DFT results

r²SCAN+SOC predicts that monoclinic Hg4Zn3Cd3S6Te4 (#8) (remark: doubtful: it includes the strain energy of another functional's geometry) has an E_form of -0.49 eV/atom.

r²SCAN predicts that BaSi2 (P6/mmm) has an E_form of -0.39 eV/atom. As measured, BaSi2 (Pnma) has a formation enthalpy of -140 kJ/mol (powder, Knudsen effusion vapour pressures).

r²SCAN gives PrCd2 (P6/mmm) (remark: doubtful: it relaxed to a cell whose proportions differ from the given one's by over 8%) an E_form of -0.52 eV/atom. Measurements on PrCd2 (P6/mmm) find a formation enthalpy of -138 kJ/mol (powder, 298 K, solution calorimetry in liquid Sn).

GGA-PBEsol gives L12 CoPt3 an E_form of -0.05 eV/atom.

GGA-PBEsol predicts that orthorhombic LaGaSe2 (#26) has an E_form of -1.41 eV/atom.

HSE gives CsRbIn2O2 (Cm) an E_form of -1.04 eV/atom.

HSE predicts that monoclinic Co3Ir3Cu2Al6 (#6) (remark: doubtful: it includes the strain energy of another functional's geometry) has an E_form of -0.24 eV/atom.

r²SCAN+SOC gives hexagonal Ta2W3C5 (#187) an E_form of -0.24 eV/atom.

LDA predicts that orthorhombic Co5Ag3 (#65) has an E_form of 0.44 eV/atom.

r²SCAN gives tetragonal Nb5WGa2 (#115) an E_form of -0.19 eV/atom.

GGA-PBEsol predicts that orthorhombic RuNiGaAl (#47) has an E_form of -0.57 eV/atom.

r²SCAN+D3(BJ) predicts that B1 baria has an E_form of -2.87 eV/atom. Experimentally, BaO (Fm-3m) has a formation enthalpy of -133.5 kcal/mol (298 K).

HSE gives MgPtGa3 (I4mm) (remark: doubtful: it includes the strain energy of another functional's geometry) an E_form of -0.48 eV/atom.

r²SCAN+D4 predicts that monoclinic Ba2HgO2Br2 (#12) (remark: doubtful: it includes the strain energy of another functional's geometry) has an E_form of -2.29 eV/atom.

PET-OMAD-S (machine-learned potential) predicts that tetragonal Li4Ti4Pt4Al3Ga (#107) has an E_form of -0.51 eV/atom.

r²SCAN gives tetragonal Y4BiTe3 (#139) an E_form of -1.46 eV/atom.